First-principles data

crystal & symmetry & case & theory & computed band gap [eV] & experiment \\
\hline
InBr & P-3m1 & - & HSE & 0.69 & InBr (Cmcm): band gap = 2.13 eV (single crystal, 2 K, wavelength-modulated absorption) \\
cubic rubidium fluosilicate (Rb2SiF6) & Fm-3m, cubic & - & HSE & 9.57 & - \\
KMn3CuP3 & Pmmn & - & r²SCAN & 0.00 & - \\
tetragonal CuB5S4 & I-4, tetragonal & - & r²SCAN & 1.75 & - \\
triclinic CoFeF6 & P-1, triclinic & - & r²SCAN+U & 2.43 & - \\
tetragonal IrCuH8 & I-4, tetragonal & - & r²SCAN+D4 & 2.97 & - \\
Ba2YBiO6 & I4/m & - & HSE & 3.76 & - \\
trigonal Li3SiB2C2 & P3m1, trigonal & - & r²SCAN & 0.00 & - \\
rhombohedral Cs4CaCl6 & R-3c, rhombohedral & - & r²SCAN+rVV10 & 5.55 & - \\
monoclinic CaTiN2 & P2/c, monoclinic & - & HSE & 1.15 & - \\
tetragonal KTlSe2 & I4/mcm, tetragonal & - & HSE & 1.91 & - \\
monoclinic Fe2OCl4 & C2/c, monoclinic & - & r²SCAN+U+rVV10 & 2.30 & - \\
tetragonal HfZnGa3 & P4/mmm, tetragonal & - & GGA-PBE & 0.00 & - \\
hexagonal yttrium(III) iodide (YI3) & P6_3/mmc, hexagonal & - & HSE06+D3 & 2.40 & - \\
half-Heusler ScAuSn & - & - & HSE & 0.31 & - \\
CaGeF6 & R-3 & no spin & r²SCAN & 7.48 & - \\